Calculated properties

We ran r2SCAN on Tl2U2O7 [C2/m] and found that its net magnetic moment is 0.00 μB/atom.
When LaAuSb [P63mc] is calculated with r2SCAN, the net magnetic moment is 0.00 μB/atom.
When YMnO4 [I41/amd, No. 141] is calculated with PBE, the net magnetic moment is 0.00 μB/atom.
We ran r2SCAN on BaBeB2O5 [P21, No. 4] and found that its net magnetic moment is 0.00 μB/atom.
We ran r2SCAN on YCuAl2 [R-3m] and found that its net magnetic moment is 0.00 μB/atom.
We ran r2SCAN+rVV10 on NaCrTiO4 [P21/m] and found that its net magnetic moment is 0.00 μB/atom.
When potassium nonachloroditungstate(III) [R3m, No. 160] is calculated with r2SCAN, the net magnetic moment is 0.00 μB/atom.
We ran r2SCAN on MgTiNbSn [Pmmm, No. 47] and found that its net magnetic moment is 0.00 μB/atom.
We ran r2SCAN+rVV10 on Li3TeS3Cl [R3m, No. 160] and found that its net magnetic moment is 0.00 μB/atom.
When PH3S [R3m, No. 160] is calculated with r2SCAN+D4, the net magnetic moment is 0.00 μB/atom.
We ran r2SCAN on K3ScBi2 [Ibam, No. 72] and found that its net magnetic moment is 0.00 μB/atom.
We ran PBE on xenotime yttrium phosphate and found that its net magnetic moment is 0.00 μB/atom.
When Pt3Bi2S2 [I213, No. 199] is calculated with r2SCAN, the net magnetic moment is 0.00 μB/atom.
We ran r2SCAN on TiMoC2 [I41/amd, No. 141] and found that its net magnetic moment is 0.00 μB/atom.
When DyRh4In3 [P4/mmm, No. 123] is calculated with r2SCAN (remark: 4f moments left out), the net magnetic moment is 0.00 μB/atom.
When Al3O4F [Cc] is calculated with r2SCAN, the net magnetic moment is 0.00 μB/atom.
We ran r2SCAN on strontium ferrate(IV) [R-3m, No. 166] and found that its net magnetic moment is 0.70 μB/atom. In the lab, SrFeO3 (Pm-3m) shows a saturation moment per atom of 0.7 μB (in a saturating field, 4 K, pulsed-field magnetization along [111]).
When Th2IrCl2 [P-3m1, No. 164] is calculated with HSE06+D3, the net magnetic moment is 0.15 μB/atom.
We ran r2SCAN on Ta3Co2PtSn3 [Imm2, No. 44] and found that its net magnetic moment is 0.00 μB/atom.
We ran r2SCAN on PaB [Cmcm] and found that its net magnetic moment is 0.00 μB/atom.
When Ni(NH3)2Br2 [Imm2, No. 44] is calculated with r2SCAN+rVV10, the net magnetic moment is 0.00 μB/atom.
When MgFeF6 [C2, No. 5] is calculated with r2SCAN+U (remark: the magnetic order is undecided), the net magnetic moment is 0.00 μB/atom.
We ran r2SCAN+U on FeTiGeO5 [Cc, No. 9] and found that its net magnetic moment is 0.00 μB/atom.
When GaTa4Te4S4 [F-43m] is calculated with PBE, the net magnetic moment is 0.05 μB/atom.